With WC, we obtain for CaCu5-type SrPt5 ((10-10) biaxial strain, ε = +1.2%) a volume of 18.7 Å³/atom. In the lab, unstrained SrPt5 (P6/mmm) shows a volume of 18.35 Å³/atom (diffraction).
With LDA, we obtain for BaCu3B2 [P6/mmm, hexagonal] (remark: doubtful: it includes the strain energy of another functional's geometry) a formation energy of 0.31 eV/atom.
Calculations on Mg2AuIn [P4/mmm, tetragonal] with mBEEF yield a density of states within about 0.2 eV of the Fermi level of 0.304 states/eV per atom and a mean Fermi velocity of 12.51 10⁵ m/s.
Calculations on YAu4In [Cmmm, orthorhombic] with PBEsol yield a phonon-limited resistivity at 300 K of 20.8 μΩ cm.
Calculations on Pt2B [Pnnm, orthorhombic] with PET-OMat-S (machine-learned potential) (remark: without LO-TO splitting) yield a highest zone-center phonon frequency of 595 cm-1.
With PBEsol, we obtain for Rb2CdZrO4 [I-4, tetragonal] a mean electronic relative permittivity of 3.339, a long-wavelength refractive index (mean over directions) of 1.827 and a birefringence (extraordinary less ordinary index) of -0.041.
Calculations on Ba4CuAuO4Cl2 [C2/m] with revTPSS yield a mean electron effective mass of 0.86 m_e.
Calculations on KBrF2 [R-3m, rhombohedral] with PBEsol yield a lowest optical phonon at the zone centre (negative if imaginary) of 97.10 cm⁻¹, a mean electronic relative permittivity of 2.226, a long-wavelength refractive index (mean over directions) of 1.492 and a birefringence (extraordinary less ordinary index) of 0.220.
Calculations on ScZr2N3 [P-3m1] with AM05 yield a formation energy of -1.92 eV/atom.
With r²SCAN+SOC, we obtain for YPt2Al3 [P6/mmm, hexagonal] a density of states within about 0.2 eV of the Fermi level of 0.396 states/eV per atom.
With HSE06, we obtain for AlInW2O8 [P-3m1] a formation energy of -2.17 eV/atom.
With HSE06, we obtain for W3Ge5As [C2] a volume of 15.1 Å³/atom.